DFT results

Compound	Symmetry	System	Theory	Remark	Result	experiment
ordered GaSb₀.₅As₀.₅	I4̄2d	-	DFT (r2SCAN)	-	density 5.44 g/cm^3; ΔE vs. competing phases 17 meV/atom; E_coh 3.10 eV atom⁻¹	-
TiAl₂Si	I4/mmm	-	DFT (r2SCAN)	-	total magnetic moment per atom 0.00 μB per atom	-
Mg₅Rh₆Ge	Immm	(100) surface	DFT (r2SCAN)	-	E_vac − E_F 4.30 eV	-
Sn₆SiO₈	F4̄3m	-	DFT (r2SCAN)	-	cell volume per atom 18.5 Å3/atom	Sn6SiO8 (P63mc): volume = 18.77 Å³/atom (diffraction)
β-HfNI	-	-	r²SCAN+rVV10	-	density 8.58 g/cm^3; ΔE vs. competing phases 40 meV/atom; E_coh 5.95 eV atom⁻¹	-
cubic Sc₂O₃	Ia3̄	(111) surface	DFT (r2SCAN)	on (111), next to O and Sc	energy barrier for dissociating gaseous H₂ on the surface (r²SCAN) 0.46 eV; r²SCAN barrier height ΔE‡ for dissociating adsorbed H₂ 0.57 eV; E_TS for H₂ dissociation in r2SCAN 0.46 eV	-
CuGe12Si16P3	P1	-	HSE06 with spin-orbit coupling	-	difference between the direct and fundamental band gaps (HSE06+SOC) 0.21 eV; decrease in the HSE06 bandgap on including SOC 0.02 eV	-
LaMg4Pd2	P42/mnm	-	RPBE	+0.39 eV on another face	RPBE adsorption energy difference ΔE_H − ΔE_CO 0.73 eV	-